DFT results

We ran GGA-PBEsol on Ba2ZnO3 (Immm) and found that its energy of formation is -1.96 eV/atom.

We ran SevenNet-l3i5+D3(BJ) (machine-learned potential) on MgAu2F8 (C2/m) and found that its energy of formation is -1.71 eV/atom.

When Mo2Si (I4/mcm) is calculated with vdW-DF3-opt1, the density of states within about 0.4 eV of the Fermi level is 0.749 states/eV per atom.

We ran HSE on Ti2Rh (I4/mmm) (+1% biaxial strain in the (100) plane) and found that its density of states within about 0.2 eV of the Fermi level is 0.337 states/eV per atom, its mean Fermi velocity is 5.354 10⁵ m/s, its energy relative to the unstrained cell is 3.279 meV/atom and its mean in-plane stress, positive in tension is 3.499 GPa.

When CaCdH2O2F2 (Pm) is calculated with LC-ωPBE, the calculated band gap is 10.66 eV.

We ran GGA-PBEsol on Co3AlGa2 (P-3m1) and found that its density of states within about 0.4 eV of the Fermi level is 0.587 states/eV per atom, its shear modulus (Hill average) is 91.09 GPa, its Young's modulus (Hill average) is 237.2 GPa, its highest zone-centre vibration of the computed cell is 346.0 cm⁻¹, its energy of mixing from CoAl and CoGa in the Pm-3m structure is -2.820 meV/atom and its Poisson's ratio (Hill average) is 0.302.

When SbGa2Al2N5 (R3m) is calculated with SevenNet-l3i5 (machine-learned potential), the volume is 12.4 Å³/atom.

We ran HSE on α-Bi and found that its volume is 36.1 Å³/atom. In experiments on Bi (R-3m), the volume is 35.38 Å³/atom (diffraction).

When Ta2BP (P6_3/mmc) is calculated with PET-OMAD-S (machine-learned potential), the bulk modulus is 216 GPa.

When Mg2Al (P6_3/mmc) is calculated with GGA-PBEsol, the energy of formation is 0.04 eV/atom.

When V6CuAu (Pm-3) is calculated with DFT-LDA (remark: doubtful), the density of states within about 0.2 eV of the Fermi level is 1.722 states/eV per atom.

We ran r²SCAN on Ca2AuCu (P4/mmm) and found that its density of states within about 0.2 eV of the Fermi level is 0.675 states/eV per atom, its mean Fermi velocity is 6.379 10⁵ m/s, its Drude plasma energy (mean over directions) is 6.457 eV, its Drude plasma energy (in the basal plane) is 6.550 eV, its Drude plasma energy (along c) is 6.266 eV and its resistivity times mean free path, ρλ (mean over directions) is 9.201 10⁻¹⁶ Ω m².

We ran SCAN+rVV10 on Sc2Se3 (Immm) (+1% uniaxial strain along [010]) and found that its energy relative to the unstrained cell is 0.863 meV/atom and its uniaxial stress, positive in tension is 1.393 GPa.

When InGaZnO4 (R3m) is calculated with LC-ωPBE, the calculated smallest direct gap is 8.471 eV. When InGaZnO4 (R-3m) is measured, the band gap is 3.5 eV (single crystal).

We ran r²SCAN on chalcopyrite ZnSnAs2 (I-42d) (at 2 GPa) (remark: without LO-TO splitting) and found that its top optical phonon is 249 cm-1.

We ran PBEsol+DMFT on BaNi3 (R-3m) and found that its calculated band gap is 0.00 eV.